NiCu2Zn (P4/mmm), -1% biaxial strain in the (001) plane | PET-MAD-S 1.6 (machine-learned potential) | mean atomic volume 11.4 Å^3/atom; vs experiment: unstrained NiCu2Zn (P4/mmm): volume = 12.01 Å³/atom (diffraction)
Nb2MoRu3Si3 (Amm2) | PBEsol | mean atomic volume 14.3 Å^3/atom
triiron aluminide (Fe3Al) (Fm-3m), P = 5 GPa | r2SCAN (remark: doubtful) | mean atomic volume 11.7 Å^3/atom
HfCoNiSi2 (I-4m2), -0.8% isotropic strain within the (001) plane | PET-MAD-S 1.6 (machine-learned potential) | mean atomic volume 13.0 Å^3/atom
anatase (titanium(IV) oxide), P = 6 GPa | PBE | mean atomic volume 11.3 Å^3/atom; vs experiment: TiO2 (I41/amd) at ambient pressure: volume = 11.17 Å³/atom (diffraction)
LaNdCrO4 (I4mm) | SevenNet-0 (machine-learned potential) | mean atomic volume 14.7 Å^3/atom
ordered ZnTe0.5Se0.5 (P-6m2) | PBEsol | mean atomic volume 28.8 Å^3/atom
ilmenite sodium metabismuthate (R-3) | PBE+D3 | mean atomic volume 15.1 Å^3/atom; vs experiment: volume = 14.30 Å³/atom (diffraction)
Y2TiO5 (Cmcm) | PBE | mean atomic volume 14.8 Å^3/atom
ordered Sn0.1Si0.4Ge0.5 (Cm), +3.6% isotropic strain within the (010) plane | PET-OMat-S (machine-learned potential) | mean atomic volume 24.6 Å^3/atom
InGa4AlSb6 (P3m1) | r2SCAN | mean atomic volume 30.0 Å^3/atom
RuSn2 (I4/mcm), at 5 GPa | PBEsol | mean atomic volume 18.6 Å^3/atom; vs experiment: RuSn2 (I4/mcm) at ambient pressure: volume = 19.37 Å³/atom (diffraction)
rock-salt HfN (Fm-3m) | PBE | mean atomic volume 11.7 Å^3/atom; vs experiment: volume = 11.53 Å³/atom (diffraction)
NbMo3Se8 (Pmm2), -1.5% isotropic strain within the (001) plane | r²SCAN+D3(BJ) | mean atomic volume 20.2 Å^3/atom
simple cubic elemental bismuth (Pm-3m) | SevenNet-l3i5 (machine-learned potential) | mean atomic volume 35.2 Å^3/atom; vs experiment: Bi (R-3m): volume = 35.39 Å³/atom (diffraction)
Sr2GaVN4 (P4mm) | PBEsol | mean atomic volume 13.7 Å^3/atom
ScLuAl2O6 (I-42m) | r2SCAN | mean atomic volume 9.6 Å^3/atom
VSnS4 (P-3m1) | PBE+D3(BJ) | mean atomic volume 19.6 Å^3/atom
rock-salt lithium bromide | PET-OMAD-S (machine-learned potential) | mean atomic volume 19.8 Å^3/atom; vs experiment: volume = 20.81 Å³/atom (diffraction)
cubic Laves phase HfMo2 | r2SCAN | mean atomic volume 17.9 Å^3/atom; vs experiment: volume = 17.93 Å³/atom (diffraction)
Ba2ZrTiO6 (Fm-3m), -0.5% uniaxial strain along [111] | r2SCAN | mean atomic volume 13.7 Å^3/atom
NbTi3O8 (P2/m), -1% biaxial strain in the (010) plane | GFN1-xTB (tight binding) | mean atomic volume 9.3 Å^3/atom
HgAlO2 (R-3m), P = 4 GPa | PBEsol | mean atomic volume 11.2 Å^3/atom
sodium metaphosphate (NaPO3) (R-3c), -1.5% isotropic strain within the (0001) plane | SevenNet-0 (machine-learned potential) | mean atomic volume 14.4 Å^3/atom; vs experiment: unstrained NaPO3 (P21/c): volume = 13.12 Å³/atom (diffraction)
ordered Ga0.5Al0.5N (C2/m) | PET-OMat-S+D3(BJ) (machine-learned potential) | mean atomic volume 10.5 Å^3/atom
V4FeSiC2 (I4/mcm) | PBE | mean atomic volume 10.6 Å^3/atom
trizinc diantimonide (Zn3Sb2) (P4_2/nmc) | r2SCAN | mean atomic volume 24.7 Å^3/atom
Hf2ZrO6 (P-3m1) | PBEsol | mean atomic volume 10.6 Å^3/atom
ordered Sn0.5Si0.5O2 (P2) | PBE | mean atomic volume 15.5 Å^3/atom
Cu3Al (P4/mmm) | EAM (force field) | mean atomic volume 13.3 Å^3/atom
zirconium trisulphide (ZrS3) (P2_1/m), +2% isotropic strain within the (001) plane | rVV10 | mean atomic volume 22.0 Å^3/atom
ordered Sn0.4Ge0.6S (C2/m) | MACE-MPA-0 (machine-learned potential) | mean atomic volume 22.3 Å^3/atom